Relaxed structures from a DFT study of Si on O's site in LaAlO3 (R-3c)

They can include metastable forms and reference structures, such as a clean host or a free molecule. Learned potentials proposed many of the starting structures, and made any amorphous part.

A periodic cell (Al16La16O47Si, charge -2), relaxed in r2SCAN with forces of up to 0.25 eV/Å left:
80
Lattice="-5.3688 3.0997 8.7405 -5.3688 -3.0997 -8.7405 0 -6.1993 8.7405" pbc="T T T"
La -5.52 -3.098 -5.462
O -5.156 -4.583 -3.372
O -6.776 -2.418 -3.281
O -4.091 -1.957 -3.049
Al -5.348 -3.082 -2.194
O -6.645 -4.091 -1.197
La -5.331 -6.201 -1.092
O -3.963 -3.802 -1.099
La -8.039 -1.554 -1.112
La -2.67 -1.546 -1.076
O -5.543 -1.623 -1.034
Al -10.715 -0.022 0.01
Al -5.379 -0.037 -0.008
O -9.456 -1.125 0.877
O -6.747 -5.633 1.025
O -7.831 -3.219 0.984
O -6.752 -0.779 0.968
O -4.073 -5.334 1.09
La -5.345 -3.111 1.087
O -2.582 -3.096 1.081
O -4.08 -0.874 1.101
O -1.405 -0.672 1.104
O -5.153 -7.807 1.174
Al -8.045 -1.773 2.024
Al -5.34 -6.206 2.205
Al -2.7 -1.554 2.191
O -9.349 -2.706 3.102
O -5.536 -4.655 3.245
O -6.599 -2.391 3.152
O -6.679 -7.064 3.268
La -8.026 -4.679 3.268
La -2.655 -4.628 3.285
O -3.951 -2.445 3.282
O -1.299 -2.247 3.273
Si -8.245 -0.012 3.293
La -5.419 -0.001 3.271
O -2.817 -0.011 3.288
O -3.984 -6.61 3.45
Al -10.708 -3.097 4.349
Al -5.376 -3.117 4.334
Al -2.704 1.547 4.365
Al -2.683 -7.527 4.533
O -5.297 -1.528 5.423
La -2.704 -1.538 5.449
O -7.959 -6.194 5.455
La -5.398 -6.172 5.464
O -2.464 -6.063 5.547
O -9.447 -3.957 5.475
O -4.095 -3.961 5.459
O -6.76 -3.785 5.462
O -1.383 -3.656 5.534
La -8.024 -1.569 5.5
O -4.082 0.88 5.464
O -6.75 0.808 5.6
Al -8.057 -4.647 6.552
Al -2.677 -4.601 6.593
Al -5.381 0.032 6.561
O -9.336 -5.513 7.645
O -6.638 -5.324 7.621
La -5.394 -3.1 7.646
O -3.979 -0.677 7.624
O -5.536 1.592 7.62
O -3.979 -5.546 7.66
O -1.275 -5.229 7.742
O -8.155 -3.11 7.658
O -2.902 -3.112 7.659
O -6.638 -0.892 7.663
Al -8.052 -1.559 8.743
Al -2.675 -1.602 8.7
O -5.287 -4.657 9.846
La -2.704 -4.668 9.845
La -8.019 -4.649 9.808
O -6.754 -2.406 9.835
O -4.087 -2.228 9.848
La -5.39 -0.026 9.829
Al -5.376 -3.084 10.958
O -3.959 -3.777 12.008
O -6.61 -3.821 12.121
O -5.532 -1.564 12.068
La -5.35 -3.101 14.208

A periodic cell (Al16La16O47Si), relaxed in r2SCAN with forces of up to 0.17 eV/Å left:
80
Lattice="-5.3688 3.0997 8.7405 -5.3688 -3.0997 -8.7405 0 -6.1993 8.7405" pbc="T T T"
La -5.461 -3.125 -5.515
Al -8.015 -1.562 -4.348
O -5.143 -4.585 -3.455
O -6.676 -2.343 -3.283
O -3.995 -2.126 -3.171
Al -5.351 -3.112 -2.213
O -6.69 -4.107 -1.284
La -5.356 -6.204 -1.102
O -4.033 -3.827 -1.1
La -8.087 -1.545 -1.109
La -2.65 -1.541 -1.109
O -5.585 -1.601 -0.902
Al -2.705 -4.616 -0.036
O -7.781 -3.112 0.849
O -6.693 -5.527 1.036
O -2.62 -3.03 1.004
O -9.49 -1.085 0.963
O -5.171 -7.767 1.115
O -4.031 -5.302 1.138
La -5.33 -3.139 1.115
O -4.124 -0.777 1.134
O -1.423 -0.641 1.133
O -6.994 -0.48 1.609
Al -8.199 -1.96 2.098
Al -5.343 -6.204 2.204
Al -2.716 -1.545 2.181
O -9.455 -2.806 3.038
Si -8.034 -0.054 3.109
O -6.698 -7.092 3.209
O -6.775 -2.552 3.233
O -4.042 -2.432 3.202
La -8.023 -4.758 3.314
O -5.498 -4.707 3.331
La -2.677 -4.619 3.285
O -1.349 -2.314 3.26
La -5.265 0.074 3.346
O -4.001 -6.727 3.411
O -2.766 -0.057 3.361
Al -5.388 -3.12 4.35
Al -2.615 -7.528 4.453
O -7.914 -6.173 5.431
La -5.357 -6.19 5.439
O -2.495 -6.036 5.45
O -4.023 -3.863 5.448
O -5.321 -1.477 5.356
O -9.379 -3.925 5.452
La -8.011 -1.619 5.477
La -2.684 -1.555 5.451
O -6.667 0.929 5.548
O -6.67 -3.81 5.59
O -1.332 -3.66 5.59
O -3.992 0.877 5.554
Al -8.043 -4.663 6.573
Al -2.67 -4.604 6.576
Al -5.383 0.029 6.551
O -4.01 -5.567 7.551
O -9.377 -5.538 7.6
La -5.37 -3.074 7.634
O -6.72 -0.869 7.561
O -4.045 -0.776 7.635
O -6.725 -5.418 7.741
O -1.31 -5.323 7.705
O -2.875 -3.168 7.739
O -8.175 -3.113 7.674
O -5.522 1.524 7.691
Al -5.315 -6.139 8.717
Al -2.673 -1.591 8.702
Al -5.36 3.073 8.751
O -5.226 -4.567 9.751
La -2.666 -4.635 9.833
La -8.047 -4.477 9.768
O -6.713 -2.312 9.789
La -5.464 -0.042 9.782
O -4.016 -2.175 9.949
Al -5.357 -3.069 10.944
O -6.659 -3.863 11.969
O -3.992 -3.866 12.045
O -5.569 -1.65 12.159
Al -5.359 -0.036 13.085
La -5.346 -3.082 14.223

A periodic cell (Al16La16O47Si, charge +2), relaxed in r2SCAN with forces of up to 0.19 eV/Å left:
80
Lattice="-5.3688 3.0997 8.7405 -5.3688 -3.0997 -8.7405 0 -6.1993 8.7405" pbc="T T T"
La -5.399 -3.066 -5.496
Al -8.029 -1.555 -4.354
O -5.166 -4.544 -3.43
O -6.724 -2.311 -3.229
O -4.077 -2.087 -3.114
Al -5.374 -3.087 -2.174
O -6.677 -4.09 -1.24
La -5.394 -6.182 -1.127
O -4.011 -3.792 -1.088
La -8.085 -1.553 -1.13
La -2.661 -1.54 -1.012
O -5.602 -1.594 -0.867
Al -2.693 -4.604 -0.026
Al -10.729 -0.017 0.024
O -7.824 -3.087 0.848
O -2.607 -3.051 1.038
O -5.23 -7.75 1.11
O -6.712 -5.494 1.075
O -4.036 -5.33 1.125
La -5.328 -3.15 1.099
O -9.468 -0.997 1.098
O -4.087 -0.781 1.147
O -1.394 -0.657 1.124
O -6.95 -0.448 1.528
Al -8.126 -1.913 2.086
Al -5.359 -6.201 2.213
Al -2.648 -1.56 2.191
Si -7.748 0.23 2.938
O -6.72 -7.065 3.227
O -9.373 -2.634 3.156
O -6.73 -2.475 3.186
O -3.99 -2.421 3.246
O -1.284 -2.344 3.228
La -8.017 -4.744 3.298
O -5.463 -4.693 3.326
La -2.716 -4.599 3.279
La -5.095 -0.075 3.357
O -2.659 -0.068 3.371
O -4.044 -6.809 3.45
Al -5.391 -3.119 4.355
Al -2.781 -7.516 4.65
O -7.982 -6.162 5.405
O -2.444 -5.985 5.391
O -9.441 -3.939 5.449
O -5.356 -1.493 5.378
La -5.437 -6.145 5.483
O -4.063 -3.87 5.488
O -6.729 -3.796 5.51
La -8.017 -1.558 5.474
La -2.656 -1.548 5.481
O -4.047 0.87 5.514
O -1.36 -3.631 5.573
O -6.811 0.849 5.593
Al -8.066 -4.638 6.513
Al -2.672 -4.604 6.578
Al -5.394 0.017 6.566
O -3.989 -5.597 7.548
O -9.367 -5.523 7.611
O -8.174 -3.056 7.591
La -5.351 -3.066 7.605
O -6.678 -0.876 7.626
O -4.013 -0.78 7.604
O -6.71 -5.384 7.67
O -1.295 -5.347 7.677
O -5.455 1.518 7.71
O -2.846 -3.173 7.755
Al -5.32 -6.136 8.723
Al -2.673 -1.583 8.709
La -8.141 -4.438 9.566
O -5.223 -4.558 9.712
La -2.647 -4.641 9.822
O -6.744 -2.366 9.845
La -5.429 -0.027 9.796
O -4.029 -2.14 9.936
Al -5.318 -3.099 10.863
O -6.911 -4.447 11.89
O -4.05 -3.91 12.009
O -5.612 -1.767 12.157
Al -5.369 -0.02 13.103
La -5.327 -3.093 14.26

A periodic cell (Al16La16O47Si, charge +4), relaxed in r2SCAN with forces of up to 0.26 eV/Å left:
80
Lattice="-5.3688 3.0997 8.7405 -5.3688 -3.0997 -8.7405 0 -6.1993 8.7405" pbc="T T T"
La -5.428 -3.099 -5.456
O -5.228 -4.601 -3.349
O -6.69 -2.334 -3.272
O -4.063 -2.127 -3.118
Al -5.385 -3.072 -2.152
O -6.711 -4.002 -1.189
La -5.418 -6.2 -1.089
La -8.063 -1.569 -1.146
O -4.043 -3.796 -1.029
La -2.698 -1.531 -1.028
O -5.603 -1.551 -0.908
Al -8.034 -4.65 0.001
Al -2.692 -4.653 0.004
O -9.437 -0.988 0.931
O -6.695 -5.558 0.995
O -7.734 -3.129 1.078
La -5.297 -3.139 1.07
O -2.573 -3.127 1.08
O -4.009 -0.835 1.078
O -1.323 -0.772 1.092
O -5.228 -7.805 1.172
O -4.031 -5.348 1.164
O -6.884 -0.408 1.572
Al -8.248 -1.772 2.035
Al -5.384 -6.162 2.206
Al -2.596 -1.604 2.153
O -9.447 -2.555 3.127
O -5.61 -4.474 3.215
O -4.019 -2.357 3.227
O -6.705 -6.966 3.261
La -8.063 -4.71 3.284
La -2.699 -4.584 3.28
O -1.335 -2.332 3.303
Si -7.399 -0.01 3.279
La -4.806 0.004 3.282
O -2.559 0.001 3.28
O -4.073 -6.759 3.43
O -6.885 -1.752 3.474
Al -7.963 -7.697 4.411
Al -5.319 -3.074 4.437
Al -2.873 -7.537 4.525
O -6.884 0.39 4.985
O -9.402 -3.958 5.397
O -4.006 -4.022 5.37
O -7.941 -6.176 5.485
O -2.37 -6.177 5.486
La -5.442 -6.136 5.518
O -6.712 -3.765 5.516
O -5.106 -1.587 5.517
La -2.587 -1.588 5.514
O -4.006 0.83 5.484
O -1.329 -3.747 5.564
La -8.168 -1.669 5.628
Al -8.061 -4.651 6.558
Al -2.667 -4.651 6.56
Al -5.32 -0.071 6.554
O -4.016 -5.556 7.542
O -5.611 1.55 7.46
O -9.415 -5.507 7.591
O -8.219 -3.103 7.649
O -2.873 -3.1 7.65
O -6.723 -0.859 7.555
O -6.72 -5.344 7.747
La -5.345 -3.1 7.651
O -1.343 -5.298 7.752
O -4.015 -0.639 7.764
Al -5.319 -6.13 8.749
Al -5.387 3.067 8.713
La -8.168 -4.54 9.672
O -5.106 -4.616 9.793
La -2.586 -4.615 9.788
O -6.713 -2.444 9.785
La -5.449 -0.069 9.785
O -4.003 -2.18 9.933
Al -5.313 -3.123 10.863
O -6.896 -4.473 11.826
O -4.018 -3.841 12.078
O -5.62 -1.735 12.09
Al -5.387 -0.044 13.096
La -5.296 -3.064 14.231

A periodic cell (Al16La16O47Si, charge -1, atomic moments summing to 0.6 μB), relaxed in r2SCAN with forces of up to 0.22 eV/Å left:
80
Lattice="-5.3688 3.0997 8.7405 -5.3688 -3.0997 -8.7405 0 -6.1993 8.7405" pbc="T T T"
La -5.559 -3.104 -5.481
O -5.13 -4.583 -3.397
O -6.755 -2.416 -3.294
O -4.065 -2.02 -3.104
Al -5.346 -3.092 -2.203
O -6.654 -4.089 -1.22
La -5.346 -6.2 -1.097
O -3.976 -3.798 -1.096
La -8.047 -1.554 -1.106
La -2.673 -1.542 -1.078
O -5.55 -1.608 -1.03
Al -2.689 -4.646 -0.004
Al -10.719 -0.025 0.01
Al -5.386 -0.022 0.01
O -9.461 -1.143 0.872
O -6.735 -5.629 1.016
O -7.795 -3.213 0.975
O -4.061 -5.336 1.1
La -5.34 -3.113 1.094
O -2.585 -3.088 1.072
O -4.085 -0.865 1.1
O -6.767 -0.72 1.071
O -1.406 -0.666 1.116
O -5.141 -7.811 1.177
Al -8.081 -1.813 2.035
Al -5.341 -6.205 2.205
Al -2.709 -1.555 2.184
O -9.364 -2.718 3.086
O -5.549 -4.648 3.241
O -6.635 -2.37 3.203
O -6.678 -7.074 3.259
La -8.028 -4.699 3.275
La -2.661 -4.614 3.288
O -3.975 -2.438 3.262
O -1.31 -2.25 3.276
Si -8.269 0.002 3.256
La -5.385 0.004 3.297
O -2.822 -0.014 3.294
O -3.981 -6.609 3.456
Al -10.708 -3.104 4.347
Al -5.378 -3.117 4.341
Al -2.696 1.549 4.375
Al -2.648 -7.51 4.52
O -4.077 -3.962 5.442
O -5.279 -1.525 5.425
O -7.939 -6.194 5.456
La -5.387 -6.175 5.47
O -2.45 -6.067 5.548
O -9.426 -3.958 5.461
O -6.739 -3.787 5.49
O -1.369 -3.655 5.546
La -8.004 -1.592 5.517
La -2.704 -1.544 5.457
O -4.063 0.881 5.484
O -6.73 0.798 5.565
Al -8.051 -4.652 6.551
Al -2.674 -4.6 6.594
Al -5.379 0.032 6.564
O -9.343 -5.517 7.638
O -3.99 -5.549 7.641
O -6.659 -5.331 7.649
La -5.386 -3.103 7.649
O -6.656 -0.891 7.641
O -3.99 -0.674 7.646
O -5.557 1.591 7.619
O -1.284 -5.233 7.75
O -8.164 -3.109 7.658
O -2.911 -3.112 7.662
Al -2.672 -1.6 8.703
La -2.708 -4.657 9.835
La -8.032 -4.59 9.767
O -5.27 -4.641 9.838
O -6.749 -2.396 9.825
La -5.407 -0.041 9.816
O -4.07 -2.216 9.873
Al -5.372 -3.087 10.958
O -3.968 -3.789 12.027
O -6.616 -3.858 12.089
O -5.551 -1.582 12.084
La -5.338 -3.094 14.216

A periodic cell (Al16La16O47Si, charge +1, atomic moments summing to 0.6 μB), relaxed in r2SCAN with forces of up to 0.10 eV/Å left:
80
Lattice="-5.3688 3.0997 8.7405 -5.3688 -3.0997 -8.7405 0 -6.1993 8.7405" pbc="T T T"
La -5.491 -3.121 -5.489
Al -8.02 -1.559 -4.34
O -5.144 -4.584 -3.454
O -6.697 -2.357 -3.275
O -4.018 -2.117 -3.194
Al -5.355 -3.108 -2.211
O -6.681 -4.105 -1.273
La -5.368 -6.206 -1.105
O -4.019 -3.811 -1.113
La -8.084 -1.547 -1.113
La -2.653 -1.542 -1.113
O -5.584 -1.594 -0.912
Al -2.7 -4.601 -0.041
Al -10.726 -0.014 0.026
O -7.787 -3.104 0.842
O -6.702 -5.528 1.046
O -2.614 -3.028 1.003
O -5.179 -7.756 1.125
O -4.03 -5.3 1.126
La -5.322 -3.141 1.104
O -9.5 -1.033 1.071
O -4.14 -0.784 1.138
O -1.428 -0.633 1.128
O -7.032 -0.46 1.627
Al -8.178 -2.009 2.128
Al -5.344 -6.2 2.203
Al -2.711 -1.548 2.172
Si -8.046 -0.037 3.039
O -9.437 -2.823 3.068
O -6.69 -7.091 3.229
O -6.759 -2.508 3.243
O -4.03 -2.428 3.205
La -8.02 -4.784 3.323
O -5.5 -4.697 3.319
La -2.678 -4.602 3.291
O -1.334 -2.302 3.252
La -5.213 0.064 3.343
O -3.995 -6.707 3.406
O -2.75 -0.053 3.356
Al -5.384 -3.122 4.35
Al -2.647 -7.508 4.445
O -7.921 -6.183 5.443
La -5.362 -6.175 5.446
O -4.026 -3.883 5.447
O -5.309 -1.494 5.364
O -2.473 -6.05 5.463
O -9.395 -3.94 5.467
La -8.031 -1.638 5.485
La -2.69 -1.564 5.465
O -6.712 0.836 5.478
O -4.014 0.877 5.538
O -6.681 -3.813 5.581
O -1.342 -3.661 5.581
Al -5.384 0.014 6.543
Al -8.045 -4.67 6.573
Al -2.665 -4.608 6.577
O -3.995 -5.571 7.552
O -9.361 -5.546 7.626
La -5.358 -3.069 7.627
O -6.715 -0.868 7.558
O -4.038 -0.772 7.634
O -6.718 -5.408 7.741
O -1.296 -5.317 7.706
O -2.87 -3.163 7.733
O -8.171 -3.098 7.657
O -5.508 1.526 7.685
Al -5.3 -6.133 8.702
Al -2.671 -1.59 8.704
O -5.228 -4.571 9.748
La -8.038 -4.426 9.729
La -2.667 -4.628 9.824
O -6.713 -2.307 9.789
La -5.456 -0.05 9.788
O -4.021 -2.172 9.943
Al -5.357 -3.075 10.942
O -6.654 -3.91 11.964
O -3.988 -3.872 12.04
O -5.579 -1.659 12.158
Al -5.365 -0.043 13.092
La -5.347 -3.081 14.226

A periodic cell (Al16La16O47Si, charge +3, atomic moments summing to 0.6 μB), relaxed in r2SCAN with forces of up to 0.28 eV/Å left:
80
Lattice="-5.3688 3.0997 8.7405 -5.3688 -3.0997 -8.7405 0 -6.1993 8.7405" pbc="T T T"
La -5.436 -3.087 -5.471
Al -8.019 -1.541 -4.346
O -5.179 -4.547 -3.425
O -6.715 -2.303 -3.231
O -4.071 -2.097 -3.101
Al -5.375 -3.082 -2.166
O -6.686 -4.076 -1.237
La -5.416 -6.181 -1.126
O -4.023 -3.806 -1.079
La -8.084 -1.56 -1.139
La -2.663 -1.537 -1.009
O -5.598 -1.593 -0.86
Al -2.694 -4.596 -0.021
Al -10.736 -0.016 0.021
O -7.827 -3.078 0.858
O -2.61 -3.053 1.037
O -5.245 -7.744 1.092
O -6.709 -5.478 1.076
O -4.03 -5.337 1.134
La -5.329 -3.153 1.093
O -9.443 -0.936 1.118
O -4.077 -0.774 1.147
O -1.38 -0.67 1.136
O -6.923 -0.438 1.548
Al -8.154 -1.907 2.085
Al -5.367 -6.207 2.209
Al -2.645 -1.572 2.184
Si -7.669 0.248 2.912
O -9.399 -2.619 3.148
O -6.721 -7.062 3.225
O -6.764 -2.408 3.229
O -4.006 -2.412 3.236
O -1.305 -2.357 3.241
La -8.027 -4.742 3.3
O -5.455 -4.691 3.329
La -2.713 -4.591 3.279
O -4.039 -6.902 3.407
La -5.009 -0.079 3.38
O -2.64 -0.067 3.372
Al -5.394 -3.11 4.364
Al -2.79 -7.53 4.656
O -7.98 -6.159 5.404
O -2.461 -5.991 5.375
O -9.429 -3.927 5.441
O -5.341 -1.492 5.382
La -5.437 -6.143 5.485
O -4.053 -3.864 5.48
O -6.723 -3.796 5.521
La -8.042 -1.58 5.509
La -2.653 -1.562 5.498
O -6.807 0.821 5.543
O -4.038 0.867 5.515
O -1.352 -3.651 5.576
Al -8.065 -4.646 6.506
Al -2.677 -4.612 6.573
Al -5.394 0.011 6.564
O -3.999 -5.594 7.536
O -9.377 -5.514 7.604
O -8.171 -3.061 7.597
La -5.341 -3.066 7.605
O -6.691 -0.874 7.615
O -4.02 -0.781 7.615
O -6.725 -5.393 7.684
O -1.312 -5.369 7.673
O -5.453 1.514 7.709
O -2.834 -3.17 7.75
Al -5.315 -6.13 8.723
Al -2.675 -1.577 8.713
La -8.172 -4.414 9.527
O -5.214 -4.555 9.707
La -2.64 -4.633 9.812
O -6.745 -2.372 9.839
La -5.432 -0.029 9.79
O -4.023 -2.138 9.94
Al -5.312 -3.098 10.856
O -6.908 -4.452 11.864
O -4.054 -3.919 12.015
O -5.612 -1.771 12.154
Al -5.375 -0.027 13.101
La -5.328 -3.081 14.262

A periodic cell (Al16La16O47Si, charge +6), relaxed in r2SCAN with forces of up to 0.15 eV/Å left:
80
Lattice="-5.3688 3.0997 8.7405 -5.3688 -3.0997 -8.7405 0 -6.1993 8.7405" pbc="T T T"
La -5.625 -2.955 -5.835
Al -8.068 -1.547 -4.33
O -5.675 -4.516 -3.62
Si -4.256 -3.772 -3.569
O -4.297 -2.17 -3.645
O -6.904 -2.203 -3.001
O -4.025 -3.891 -1.927
Al -5.714 -2.902 -1.918
La -5.399 -6.253 -1.105
La -2.652 -1.511 -1.102
La -8.202 -1.475 -1.029
O -6.621 -3.937 -0.886
O -5.227 -1.598 -0.903
Al -8.048 -4.66 0.058
Al -5.362 -0.008 0.056
O -4.119 -5.348 0.844
O -2.825 -3.072 0.856
O -5.485 -7.698 0.973
O -1.433 -0.739 0.973
O -6.778 -5.402 1.236
O -8.229 -3.112 1.249
La -5.349 -3.117 1.212
O -9.428 -0.744 1.213
O -6.782 -0.662 1.238
O -4.07 -0.714 1.233
Al -5.328 -6.192 2.124
Al -2.676 -1.597 2.126
Al -7.992 -1.598 2.161
O -3.825 -7.092 2.986
O -1.158 -2.462 2.999
La -8.002 -4.798 3.271
O -5.169 -4.736 3.272
La -2.656 -4.675 3.259
O -6.633 -2.386 3.265
O -3.87 -2.443 3.275
La -5.223 0.024 3.266
O -6.61 -6.994 3.382
O -2.611 -0.085 3.381
O -8.871 -1.133 3.796
Al -5.199 -3.207 4.311
Al -2.656 -7.585 4.36
Al -0.13 -3.223 4.36
O -2.778 -6.176 5.41
O -8.217 -6.136 5.399
O -6.619 -4.041 5.408
O -1.405 -3.864 5.394
O -9.387 -3.603 5.434
O -5.194 -1.559 5.412
O -6.943 0.625 5.415
O -4.156 0.851 5.398
La -5.4 -6.146 5.496
O -4.021 -3.87 5.546
La -2.762 -1.562 5.497
La -7.407 -1.929 5.647
Al -2.671 -4.666 6.535
Al -8.049 -4.71 6.556
Al -5.319 0.014 6.557
O -1.302 -5.47 7.497
O -6.706 -5.577 7.587
O -9.393 -5.41 7.643
O -3.916 -0.737 7.594
O -5.362 1.537 7.633
O -3.98 -5.456 7.694
O -7.901 -3.163 7.684
La -5.193 -3.206 7.719
O -2.6 -3.126 7.685
O -6.606 -0.85 7.683
Al -0.045 -6.18 8.657
Al -7.933 -1.624 8.79
La -7.994 -4.617 9.725
O -4.085 -2.343 9.748
La -5.378 -0.071 9.733
O -5.426 -4.604 9.756
La -2.733 -4.63 9.771
O -6.757 -2.286 9.993
Al -5.333 -3.125 10.923
O -3.923 -3.952 11.881
O -6.601 -3.998 12.067
O -5.173 -1.577 12.051
La -5.35 -3.117 14.179

A periodic cell (Al16La16O47Si, charge +5, atomic moments summing to 0.5 μB), relaxed in r2SCAN with forces of up to 0.28 eV/Å left:
80
Lattice="-5.3688 3.0997 8.7405 -5.3688 -3.0997 -8.7405 0 -6.1993 8.7405" pbc="T T T"
La -5.464 -3.102 -5.457
O -5.244 -4.601 -3.349
O -6.689 -2.324 -3.273
O -4.061 -2.147 -3.136
Al -5.38 -3.074 -2.156
O -6.703 -3.99 -1.188
La -8.05 -1.563 -1.154
La -5.415 -6.201 -1.09
O -4.036 -3.805 -1.031
La -2.683 -1.539 -1.025
O -5.586 -1.546 -0.911
Al -8.018 -4.651 0
O -9.432 -0.966 0.949
O -6.674 -5.546 0.992
La -5.28 -3.159 1.056
O -7.723 -3.132 1.077
O -2.571 -3.133 1.079
O -4.012 -0.83 1.081
O -1.321 -0.782 1.092
O -5.245 -7.807 1.174
O -4.011 -5.359 1.169
O -6.964 -0.384 1.614
Al -8.258 -1.791 2.019
Al -2.596 -1.62 2.143
Al -5.38 -6.166 2.206
O -9.464 -2.517 3.126
O -5.595 -4.476 3.222
O -4.035 -2.348 3.222
O -6.722 -6.955 3.253
La -8.049 -4.711 3.294
La -2.685 -4.589 3.271
O -1.353 -2.341 3.31
Si -7.306 -0.009 3.279
La -4.752 0.004 3.281
O -2.535 0.002 3.278
O -4.091 -6.79 3.433
O -6.99 -1.711 3.487
Al -7.963 -7.681 4.419
Al -2.885 -7.518 4.539
Al -5.28 -3.1 4.458
O -6.963 0.367 4.943
O -3.977 -4.018 5.372
O -9.383 -3.949 5.39
O -7.941 -6.173 5.487
O -2.36 -6.176 5.487
La -5.447 -6.138 5.514
O -6.69 -3.771 5.517
O -5.116 -1.576 5.498
La -2.573 -1.601 5.529
O -4.009 0.824 5.479
O -1.308 -3.761 5.565
La -8.178 -1.687 5.66
Al -8.046 -4.652 6.555
Al -2.65 -4.651 6.561
Al -5.283 -0.084 6.582
O -4 -5.547 7.536
O -5.592 1.545 7.461
O -9.408 -5.497 7.591
O -8.195 -3.102 7.648
O -2.848 -3.1 7.649
O -6.709 -0.852 7.555
O -6.708 -5.352 7.747
La -5.331 -3.1 7.651
O -1.336 -5.311 7.751
O -3.999 -0.649 7.768
Al -5.283 -6.119 8.72
Al -8.046 -1.553 8.747
Al -5.382 3.068 8.715
La -8.177 -4.521 9.64
O -5.117 -4.628 9.81
La -2.573 -4.603 9.772
O -6.689 -2.436 9.781
La -5.45 -0.067 9.784
O -3.974 -2.185 9.931
Al -5.277 -3.099 10.842
O -6.997 -4.506 11.812
O -4.035 -3.851 12.083
O -5.601 -1.728 12.077
Al -5.383 -0.039 13.096
La -5.278 -3.044 14.243

A periodic cell (Al16La16O47Si, charge +6), relaxed in r2SCAN with forces of up to 0.17 eV/Å left:
80
Lattice="-5.3688 3.0997 8.7405 -5.3688 -3.0997 -8.7405 0 -6.1993 8.7405" pbc="T T T"
La -5.656 -3.226 -5.146
Al -8.044 -1.538 -4.309
O -4.072 -2.323 -3.419
O -5.43 -4.693 -3.199
O -6.803 -2.382 -3.152
Al -5.376 -3.121 -2.122
La -2.729 -1.63 -1.194
La -5.361 -6.182 -1.09
O -3.958 -3.861 -1.15
La -8.038 -1.617 -1.144
O -6.608 -3.896 -0.967
O -5.379 -1.536 -1.048
Al -0.295 -0.13 -0.096
Al -7.981 -4.649 0.02
Al -2.661 -4.559 -0.028
O -1.712 -0.761 0.815
O -3.979 -5.564 1.026
O -8.044 -3.036 1.047
La -5.281 -3.2 1.103
O -2.794 -3.114 1.093
O -5.488 -7.969 1.231
O -6.695 -5.483 1.193
O -4.343 -0.878 1.225
Si -9.305 0.482 1.443
O -9.948 -0.991 1.517
O -7.679 -0.201 1.772
Al -2.739 -1.56 2.14
Al -5.339 -6.251 2.167
Al -8.067 -1.843 2.315
O -3.745 -7.758 2.8
O -6.54 -2.284 3.155
O -1.23 -2.322 3.154
O -2.675 0.018 3.244
O -5.111 -4.778 3.3
La -7.952 -4.74 3.309
La -2.587 -4.506 3.29
La -5.25 -0.007 3.311
O -3.897 -2.347 3.392
O -6.53 -6.973 3.474
O -9.175 -2.329 3.592
Al -10.673 -3.127 4.436
Al -5.293 -3.112 4.361
O -2.789 -6.167 5.295
O -6.719 -3.917 5.308
O -1.398 -3.853 5.339
O -6.803 0.664 5.334
O -4.077 0.783 5.395
La -5.334 -6.168 5.504
O -5.393 -1.577 5.487
La -2.693 -1.599 5.503
O -8.105 -6.219 5.638
O -4.064 -3.866 5.582
La -7.989 -1.595 5.583
O -9.464 -3.987 5.748
Al -7.894 -4.602 6.52
Al -2.615 -4.645 6.51
Al -5.346 0.007 6.519
O -1.144 -5.36 7.43
O -6.543 -5.385 7.642
O -7.857 -3.031 7.583
La -5.147 -2.981 7.565
O -3.938 -0.766 7.583
O -5.296 1.574 7.578
O -3.787 -5.506 7.679
O -2.587 -3.103 7.656
O -6.653 -0.686 7.686
O -9.179 -5.586 8.479
Al -5.144 -6.141 8.628
La -7.394 -4.153 9.626
O -5.155 -4.62 9.82
O -3.967 -2.265 9.807
La -5.386 -0.068 9.793
La -2.667 -4.624 9.854
O -6.582 -2.114 9.916
Al -5.162 -3.004 11.004
O -6.586 -3.866 12.02
O -3.85 -3.803 12.012
O -5.159 -1.518 12.083
Al -8.001 -4.579 13.1
La -5.33 -3.089 14.14

A periodic cell (Al16La16O47Si, charge +1, atomic moments summing to 0.6 μB), relaxed in r2SCAN with forces of up to 0.16 eV/Å left:
80
Lattice="-5.3688 3.0997 8.7405 -5.3688 -3.0997 -8.7405 0 -6.1993 8.7405" pbc="T T T"
La -5.469 -3.047 -5.492
O -5.165 -4.499 -3.448
O -6.733 -2.292 -3.292
O -4.098 -1.993 -2.986
Al -5.392 -3.069 -2.18
O -6.724 -4.075 -1.282
La -5.395 -6.177 -1.117
O -4.048 -3.843 -1.074
La -8.087 -1.557 -1.141
La -2.687 -1.538 -0.993
O -5.602 -1.635 -0.928
Al -2.702 -4.639 -0.011
O -7.871 -3.114 0.861
O -9.414 -0.971 0.934
O -6.697 -5.483 1.021
O -2.594 -3.063 1.032
O -5.223 -7.752 1.091
La -5.365 -3.131 1.073
O -4.031 -0.778 1.095
O -4.022 -5.344 1.161
O -1.356 -0.671 1.153
O -6.744 -0.621 1.194
Al -8.058 -1.775 2
Al -5.376 -6.199 2.199
Al -2.664 -1.561 2.181
O -9.399 -2.544 3.084
O -6.793 -7.051 3.161
O -6.726 -2.483 3.15
O -4.021 -2.424 3.201
Si -7.952 0.198 3.176
La -8.035 -4.667 3.256
O -5.497 -4.692 3.319
La -2.737 -4.598 3.251
O -1.329 -2.333 3.255
La -5.197 -0.075 3.257
O -2.728 -0.061 3.348
O -4.118 -6.81 3.483
Al -5.407 -3.103 4.332
Al -0.006 -3.078 4.345
Al -2.838 -7.495 4.703
O -5.377 -1.463 5.334
O -8.014 -6.137 5.36
O -2.451 -5.939 5.355
O -9.42 -3.878 5.395
La -5.483 -6.131 5.48
O -6.736 -3.77 5.508
O -4.063 -3.833 5.462
La -8.033 -1.556 5.504
La -2.699 -1.536 5.453
O -4.065 0.88 5.503
O -1.341 -3.61 5.596
O -6.81 0.915 5.616
Al -8.094 -4.625 6.491
Al -5.419 0.03 6.542
Al -2.695 -4.593 6.566
O -4.049 -5.582 7.523
O -9.425 -5.496 7.542
O -6.747 -5.389 7.622
O -8.192 -3.096 7.626
La -5.382 -3.084 7.597
O -6.707 -0.897 7.601
O -4.052 -0.784 7.595
O -1.353 -5.36 7.694
O -2.877 -3.173 7.744
O -5.497 1.514 7.699
Al -5.396 -6.194 8.734
Al -2.69 -1.581 8.682
Al -5.371 3.084 8.733
La -8.107 -4.567 9.595
O -5.244 -4.562 9.701
La -2.681 -4.647 9.799
O -6.744 -2.389 9.834
La -5.4 0.011 9.775
O -4.024 -2.153 9.923
Al -5.321 -3.077 10.836
O -7.014 -4.505 11.866
O -4.126 -3.912 12.006
O -5.62 -1.736 12.131
Al -2.715 -4.64 13.094
La -5.345 -3.09 14.232
